Calculated properties

According to SevenNet-l3i5+D3(BJ) (machine-learned potential), orthorhombic silicon disulfide has a V/N of 23.3 Å³ per atom. In the lab, SiS2 (Ibam) shows a volume of 24.65 Å³/atom (diffraction).

At the r²SCAN level, triclinic Be2CdS4Te2Zn3 [P1] shows a ⟨ε_∞⟩ of 6.180 and a polarization-averaged long-wavelength refractive index of 2.486.